Formula  Symmetry  System  Functional  Result  measured
orthorhombic LaYGa2O6  Pmc21  -  r2SCAN with the gap of HSE06, with independent particles  highest principal refractive index n_max (λ → ∞) 2.03; E_0 (Wemple-DiDomenico model) 10.5 eV  -
trigonal NaDyF4  P3  temperature: 300  DFT (r2SCAN)  κ_L along the highest-κ direction at 300 K (r2SCAN, BTE) 2.46 W/m-K; κ_L (avg., isotopically pure, 300 K, r2SCAN-BTE) 2.14 W/m-K; 4ph scattering rate Γ_4ph normalised by the total rate for heat-carrying modes at 300 K (BTE with r2SCAN force constants) 7.0 %; phonon mean free path at 50% cumulative lattice thermal conductivity at 300 K (BTE, r2SCAN) 24.8 nm; aa component of the lattice thermal conductivity tensor at 300 K (BTE with r2SCAN force constants) 1.97 W/m-K; b-axis lattice thermal conductivity at 300 K from the Boltzmann transport equation with r2SCAN 1.97 W/m-K  -
Sn3GeSe4  Pm  temperature: 900, bands: hse06, carriers: electrons, doping: 19  strained cells' levels (r2SCAN, without spin-orbit coupling)  CBM deformation potential E_def 2.1 eV  -
tetragonal LiTlTe2  I-42d  temperature: 600, bands: hse06, carriers: holes, doping: 19  strained cells' levels (r2SCAN, without spin-orbit coupling)  hole deformation potential 1.1 eV  -
tetragonal ordered ZnGe0.5Si0.5As2(101)  I-4  -  DFT (r2SCAN)  E_surf 0.8 J/m²  -
hexagonal ScAsSe2S  P63/m  carriers: electrons  hybrid DFT (HSE06)  HSE06 conduction-band effective mass in the light-mass direction 0.20 mₑ; m_e* (HSE06, heaviest direction) 5.37 mₑ; assured conduction-band density of states effective mass at the HSE06 level 1.88 mₑ; HSE06 Fermi surface complexity factor for electrons 6.3; assured electron complexity factor (HSE06) 6.3; smallest HSE06 direct gap between the first and second conduction bands near the band edge 0.01 eV  -
orthorhombic RhIr2  Pnma  -  hybrid DFT (HSE06)  volume per atom 14 Å³/atom  -
cubic Li2NiSi  F-43m  -  isotropic Eliashberg theory in r2SCAN  T_c obtained from the isotropic Eliashberg equations with the r²SCAN functional 0.2 K  -
rhombohedral magnesium antimonide  R-3c  -  r2SCAN+rVV10  magnetization M 0.0 μB per atom  -
tetragonal TaWB2  I41md  -  DFT (r2SCAN)  B_0 330 GPa  Ta0.5W0.5B (alloy, Cmcm): bulk modulus = 337 GPa (radial X-ray diffraction in a diamond-anvil cell)
rhombohedral ordered LiHf0.5Ti0.5IrGe0.5Si0.5  R3m  temperature: 300  DFT (r2SCAN)  lattice contribution to the c-axis thermal conductivity at 300 K from Boltzmann transport theory at the r2SCAN level 8.97 W/m-K  -
Ba3Ni2Ge2H3F  Imm2  -  DFT (r2SCAN)  calculated band gap 0.0 eV  -